First-principles data

Ba2CdS3 (Immm, No. 71) by DFT (r2SCAN) => volume 28.7 Å³ per atom [measured: Ba2CdS3 (Pnma): volume = 27.77 Å³/atom (diffraction)]
As3Ga2In2Sb (C2, No. 5) by PET-MAD-S 1.6 (machine-learned potential) => volume 27.0 Å³ per atom
Al3Zn (Cmmm, No. 65) by DFT (PBEsol) => volume 15.7 Å³ per atom
ordered TiGa0.5Al0.5 (Fm-3m, No. 225) by DFT (PBEsol) => volume 15.5 Å³ per atom
hexagonal BOs by PET-OMAD-S (machine-learned potential) => volume 10.2 Å³ per atom
AlPSi (R3m, No. 160), +2.25% biaxial strain in the (11-20) plane by DFT (LDA) => volume 20.9 Å³ per atom
3R beta-CCuNS, -1% uniaxial strain along [11-20] by BLYP => volume 18.6 Å³ per atom [measured: unstrained CCuNS (Pbca): volume = 16.53 Å³/atom (diffraction)]
PbSnS2 (Pmc21) by r2SCAN+rVV10 => volume 25.2 Å³ per atom
Cu4Pd3Zn (Im-3m, No. 229) by SOGGA => volume 12.7 Å³ per atom
BeCl5CsMg (P1, No. 1) by PET-OMat-S (machine-learned potential) => volume 31.4 Å³ per atom
Ag2In2S3Te (C2, No. 5) by DFT (LDA) => volume 25.3 Å³ per atom
PdTi5 (Cmmm, No. 65), +3% uniaxial strain along [100] by MEAM (force field) => volume 16.8 Å³ per atom
Pb4Se2STe (Pm) by DFT (r2SCAN) (remark: doubtful: it relaxed to a cell whose proportions differ from the given one's by over 8%) => volume 36.5 Å³ per atom
Br3I (P-1, No. 2), at 1 GPa by HSE06+D3 => volume 33.8 Å³ per atom
ordered Ga0.2Al0.8N (Immm, No. 71), +1.5% uniaxial strain along [010] by DFT (r2SCAN) => volume 8.5 Å³ per atom
AlCTi3 (Pm-3m, No. 221), +2.25% uniaxial strain along [110] by r2SCAN-L => volume 14.6 Å³ per atom
AgCl6Fr2In (Fm-3m, No. 225) by PET-MAD-S 1.6 (machine-learned potential) => volume 29.1 Å³ per atom
CuAuZnGeS4 (I-4) by OFR2 => volume 19.6 Å³ per atom
HgS6Te2Zn7 (P3m1, No. 156), +3% biaxial strain in the (0001) plane by DFT (r2SCAN) => volume 23.4 Å³ per atom
Ga3Ru (P42/mnm, No. 136) by PET-OMAD-S (machine-learned potential) => volume 17.3 Å³ per atom [measured: volume = 17.56 Å³/atom (diffraction)]
NbO7Sr2Ta (Cm, No. 8), -3% biaxial strain in the (001) plane by DFT (PBEsol) => volume 17.2 Å³ per atom
Al2BInP4 (P3m1, No. 156) by GFN1-xTB (tight binding) => volume 20.3 Å³ per atom
AgBTi (Cmcm, No. 63), -2.4% biaxial strain in the (100) plane by MACE-MPA-0 (machine-learned potential) => volume 12.7 Å³ per atom
atokite (Pd3Sn) by DFT (r2SCAN) => volume 16.0 Å³ per atom [measured: volume = 15.61 Å³/atom (diffraction)]